GGA-PBEsol gives trigonal ordered Ga0.5Al0.5As [#156] (biaxial ε∥ = +0.75%, (0001) plane) an a-axis length of 4.041 Å, a unit-cell edge length c of 19.73 Å, a calculated density of 4.401 g/cc, an average nearest-neighbor distance of 2.471 Å, a minimum first-shell distance around As of 2.467 Å and a longest As–neighbour distance in the first coordination sphere of 2.476 Å.

DFT-LDA gives tetragonal Sr2HfPbO6 [#87] (remark: doubtful) a hole conductivity effective mass (directional harmonic mean) of 1.324 m_e.

PW91 predicts that alpha-Ta2C [P-3m1] (+2% biaxial strain in the (0001) plane) has an atomic volume of 14.4 Å³/atom. Measurements on unstrained Ta2C (P-3m1) find a volume of 13.77 Å³/atom (293 K, diffraction).

HSE06@PBE gives tetragonal barium peroxide [#139] (biaxial ε∥ = +1%, (110) plane) a computed energy gap of 3.98 eV.

WC predicts that monoclinic ordered Sn0.25Si0.75O2 [#12] (under 3 GPa pressure) has a hole conductivity effective mass (directional harmonic mean) of 1.336 m_e.

PBE+D3(BJ) gives monoclinic TaPtS4 [#10] (under 1 GPa pressure) a longest Ta–neighbour distance in the first coordination sphere of 2.476 Å and a volumetric strain of -2.387 %.

GFN1-xTB (tight binding) predicts that rocksalt titanium mononitride [#225] (uniaxially strained by +1% along [110]) has a minimum optical phonon frequency ω_min at the Γ point (imaginary modes negative) of 279.6 cm-1.

GGA-PBE predicts that rhombohedral SnZrTe3 [#160] (remark: doubtful: it includes the strain energy of another functional's geometry) has a ΔEf of -0.42 eV per atom.

PET-OMAD-S (machine-learned potential) predicts that orthorhombic Ti3VSi2Ge2 [#47] has a ΔEf of -0.48 eV per atom.

GGA-PBE gives brookite TiO2 [Pbca] (-3% uniaxial strain along [001], other dimensions held) a computed energy gap of 2.31 eV. Experiment gives unstrained TiO2 (brookite, Pbca) a band gap of 3.2 eV.

GGA-PBE gives hexagonal TiGeC2 [#186] (remark: doubtful) a hole conductivity effective mass (directional harmonic mean) of 1.116 m_e.

DFT-LDA predicts that orthorhombic ReBiO4 [#63] (uniaxially strained by -3% along [001]) has an atomic volume of 12.9 Å³/atom. In experiments on unstrained ReBiO4 (Cmcm), the volume is 13.20 Å³/atom (diffraction).

GGA-PBEsol gives a two-dimensional (2D) nanosheet of cesium fluoride a hole conductivity effective mass (directional harmonic mean) of 1.286 m_e.

GGA-PBEsol gives InGa3Al2As6 [P3m1] (remark: doubtful: the gap is so narrow that the bands may be inverted) a hole conductivity effective mass (directional harmonic mean) of 0.129 m_e.

DFT-LDA predicts that ZnO [P63/mmc] has a computed energy gap of 0.70 eV. In the lab, ZnO (hexagonal) shows a band gap of 3.2 eV (300 K, direct).

PBE+D3(BJ) gives trigonal ZrSnS2Se2 [#156] (uniaxially strained by +1% along [1-100]) a computed minimum direct band gap of 1.125 eV.

GGA-PBE predicts that orthorhombic Zr2TiSiO8 [#65] (remark: doubtful) has an electron band mass of 1.57 m_e.

GGA-PBE predicts that rhombohedral CaAu2ZrSn2 [#160] has an atomic volume of 24.5 Å³/atom.

PET-OMat-S (machine-learned potential) predicts that InAlPSb [Pmm2] (+1.2% uniaxial strain along [001]) (remark: without LO-TO splitting) has an ω_max(Γ) of 352 cm-1.

GGA-PBE predicts that TlAlF4 [I4/mcm] has an a-axis length of 5.202 Å, a unit-cell edge length c of 13.00 Å, a calculated density of 5.803 g/cc and an average nearest-neighbor distance of 2.018 Å. In experiments on it, a = 5.142, c = 12.807 Å (diffraction). In experiments on TlAlF4 (phase not stated), the density is 6.1 g/cm³.

MACE-MPA-0 (machine-learned potential) gives monoclinic In2Ga2SbBi3 [#6] an arithmetic mean of the Voigt and Reuss shear moduli of 11.07 GPa, a Hill-averaged Young's modulus of 28.42 GPa, a VRH Poisson's ratio of 0.284, a longitudinal wave speed cL in a polycrystal of 2.168 km s⁻¹, an aggregate shear-wave velocity VS of 1.192 km s⁻¹ and an elastic-constant Debye temperature TD of 127.6 K.

PBE+D3 gives Cd4S3Se [P3m1] a computed energy gap of 0.80 eV.

PET-OMAD-S (machine-learned potential) predicts that Ge5Si3 [P3m1] has an atomic volume of 21.6 Å³/atom.

PBE+D3(BJ) gives 1T-SnSe2 [P-3m1] (+2% uniaxial strain along [1-100], other dimensions held) a computed minimum direct band gap of 0.636 eV. As measured, unstrained SnSe2 (CdI2 type (C6), P-3m1) has a smallest direct gap of 1.62 eV (direct transition, optical absorption).